Simulation summary

[rev-vdW-DF2] cristobalite-type BPO4 (I-4): volume = 10 Å³ per atom [measured: volume = 10.38 Å³/atom (diffraction)]
[LAK] otavite (cadmium carbonate) (R-3c): volume = 12 Å³ per atom [measured: volume = 11.39 Å³/atom (diffraction)]
[r2SCAN+D4] AuCu3-type uranium trialuminide: volume = 19 Å³ per atom [measured: volume = 19.23 Å³/atom (diffraction)]
[r2SCAN+rVV10] alpha-calcium silicon nitride: volume = 12 Å³ per atom [measured: volume = 12.11 Å³/atom (150 K, diffraction)]
[PBEsol, at 300 K with vibrations, on the crystal relaxed again in that] CaTi2O4-type magnesium chromite: volume = 9 Å³ per atom [measured: MgCr2O4 (Fd-3m): volume = 10.32 Å³/atom (293 K, diffraction)]
[HSE06 hybrid DFT] beryllium iodide (BeI2) (I41/acd) (remark: it relaxed far from the starting structure): volume = 38 Å³ per atom [measured: volume = 33.01 Å³/atom (diffraction)]
[AM05] antifluorite potassium selenide (Fm-3m): volume = 38 Å³ per atom [measured: volume = 37.69 Å³/atom (diffraction)]
[HSEsol] Pb4(BO3)2(SO4) (P21/c): volume = 14 Å³ per atom [measured: volume = 14.55 Å³/atom (294 K, diffraction)]
[r2SCANh] B2 IrSc (Pm-3m): volume = 16 Å³ per atom [measured: volume = 16.48 Å³/atom (diffraction)]
[BLYP] Heusler MnRu2Si: volume = 13 Å³ per atom
[optB86b-vdW] monoclinic perovskite bismuth manganite (C2/c): volume = 12 Å³ per atom
[vdW-DF-cx] Ce3Ga3Ge2O10S3 (P-62c): volume = 15 Å³ per atom
[vdW-DF2] ordered In0.5Al0.5P (I-42d): volume = 25 Å³ per atom
[MS2] CuLa3GeSe7 (P63): volume = 26 Å³ per atom [measured: volume = 25.46 Å³/atom (diffraction)]
[r2SCAN+D4] CsScSe2O6 (Pnma): volume = 17 Å³ per atom [measured: volume = 17.12 Å³/atom (298 K, diffraction)]
[rVV10] Sc5Si3 (P63/mcm): volume = 20 Å³ per atom
[optB88-vdW] rhombohedral Bi2Te3 (R-3m): volume = 36 Å³ per atom [measured: volume = 33.95 Å³/atom (diffraction)]
[r2SCAN+D4] gamma-Si3N4 (Fd-3m): volume = 8 Å³ per atom [measured: Si3N4 (P63/m): volume = 10.40 Å³/atom (295 K, diffraction)]
[AM05] full-Heusler GaVMn2: volume = 12 Å³ per atom [measured: volume = 14.15 Å³/atom (diffraction)]
[revPBE] orthorhombic I (Cmce) (remark: it relaxed far from the starting structure): volume = 77 Å³ per atom [measured: volume = 41.15 Å³/atom (100 K, diffraction)]
[PBE0] Ba2RbP5O15 (Pc): volume = 15 Å³ per atom [measured: volume = 14.94 Å³/atom (173 K, diffraction)]
[vdW-DF3-opt2] NaSi3BO8 (P-1): volume = 11 Å³ per atom [measured: volume = 11.33 Å³/atom (diffraction)]
[revPBE] CsTa3O6(SeO3)2 (P-3m1): volume = 17 Å³ per atom [measured: volume = 15.47 Å³/atom (293 K, diffraction)]
[revPBE+D3] palladium iodate (Pd(IO3)2) (Pbca): volume = 15 Å³ per atom [measured: volume = 14.76 Å³/atom (293 K, diffraction)]
[PBEsol, at 300 K with vibrations, on the crystal relaxed again in that] rock-salt calcium telluride (Fm-3m): volume = 32 Å³ per atom [measured: volume = 31.93 Å³/atom (diffraction)]
[r2SCAN+D4] CoGa3 (P42/mnm): volume = 15 Å³ per atom [measured: volume = 15.64 Å³/atom (diffraction)]
[HSEsol] AlB2-type terbium diboride: volume = 12 Å³ per atom [measured: volume = 12.20 Å³/atom (diffraction)]
[AM05] LaPO4 (P21/c): volume = 13 Å³ per atom [measured: volume = 12.79 Å³/atom (diffraction)]
[optB86b-vdW] 413 MAX phase Ti4AlN3: volume = 11 Å³ per atom [measured: volume = 11.33 Å³/atom (diffraction)]
[B3LYP] CeRu4P12 (Im-3): volume = 16 Å³ per atom
[vdW-DF3-opt2] CrPdO2 (R-3m): volume = 11 Å³ per atom
[r2SCAN0] L21 SnVNi2: volume = 14 Å³ per atom [measured: volume = 13.74 Å³/atom (diffraction)]